Simulation summary

Q: What does PET-MAD-S 1.6 (machine-learned potential) give for Ti4Ru6Bi2SbAs in Cm (-1% biaxial strain in the (001) plane)?
A: The volume is 16.7 Å³ per atom.

Q: What does PET-OMAD-S (machine-learned potential) give for W$_2$Pt$_2$AlCu in P2$_1$/m?
A: The volume is 14.5 Å³ per atom.

Q: What does HSE06 hybrid DFT give for cubic strontium titanate in Pm$\bar{3}$m (+4.5% [001]/[110] shear strain)?
A: The computed smallest direct gap is 3.477 eV, the median energy of the optical transitions is 8.606 eV, the energy relative to the unstrained cell is 9.476 meV/atom and the shear stress is 5.705 GPa.
In experiments on unstrained SrTiO3 (cubic perovskite, Pm-3m), the smallest direct gap is 3.75 eV.

Q: What does SCAN+rVV10 give for ordered SnS$_{0.5}$Te$_{0.5}$ in R$\bar{3}$m?
A: The reflectance at 589 nm is 68.39 %, the refractive index at 589 nm is 4.363, the extinction coefficient at 589 nm is 5.142, the refractive index at 193 nm is 0.864 and the extinction coefficient at 193 nm is 1.634.

Q: What does HSE06+BSE give for C$_8$H$_{14}$O$_4$ in P1 (at 0.5 gigapascals)?
A: The binding energy of the lowest direct exciton is 3.994 eV, the energy of the lowest bright exciton is 5.911 eV and the refractive index at 589 nm with excitons is 1.666.

Task: estimate the AM05 result for RuZrNbN$_2$ in R3m (-2% strain applied along the [0001] axis).
Answer: density of states within about 0.2 eV of the Fermi level 0.600 states/eV per atom

Task: estimate the SevenNet-l3i5 (machine-learned potential) result for NiAgCu$_5$ in R3m (biaxial ε$_∥$ = -1%, (0001) plane).
Answer: volume 12.6 Å³ per atom

Task: estimate the rev-vdW-DF2 result for CoPt$_2$Pd$_3$ in R32.
Answer: magnetic moment 0.66 μB per atom

Task: estimate the HSE06+D3 result for CH$_6$BF$_4$N$_3$ in R3m (at 4 gigapascals).
Answer: electron effective mass 1.93 electron masses

Task: estimate the DFT (PBEsol) result for lithium hexafluorostannate (Li$_2$SnF$_6$) in P$\bar{3}$1m (constrained to the Li$_2$PbF$_6$ lattice).
Answer: shear modulus (Hill average) 30.47 GPa, Young's modulus (Hill average) 74.71 GPa, elastic constant C11 78.92 GPa, elastic constant C12 21.11 GPa and elastic constant C13 28.83 GPa

Q: What does DFT (PBEsol) give for MgTiAg$_4$ in Cmmm (-0.75% strain applied along the [100] axis)?
A: The density of states within about 0.2 eV of the Fermi level is 0.474 states/eV per atom, the energy relative to the unstrained cell is 0.450 meV/atom and the uniaxial stress, positive in tension is -1.294 GPa.

Task: estimate the PET-MAD-S 1.6 (machine-learned potential) result for ordered Ga$_{0.8}$Al$_{0.2}$Sb in Cm (+0.75% strain applied along the [0001] axis).
Answer: volume 29.2 Å³ per atom

Task: estimate the HSE06 hybrid DFT result for CoIn$_2$ in Fm$\bar{3}$m (remark: doubtful: a missing or small moment may come from starting with too little spin, or none).
Answer: volume 19.2 Å³ per atom
Experimentally, CoIn2 (Fddd) has a volume of 18.46 Å³/atom (diffraction).

Q: What does SCAN0 give for Mg3Zn3Se5Te in P3m1 (on the lattice of Cd3Zn3Se5Te)?
A: The computed band gap is 2.55 eV.

Q: What does PET-MAD-S 1.6 (machine-learned potential) give for ZrTa$_5$B$_6$ in C2/m (biaxial ε$_∥$ = -1%, (001) plane)?
A: The volume is 12.4 Å³ per atom.

Task: estimate the EAM (force field) result for ZrAu4 in I4/m (remark: without LO-TO splitting).
Answer: highest zone-center phonon 147 cm⁻¹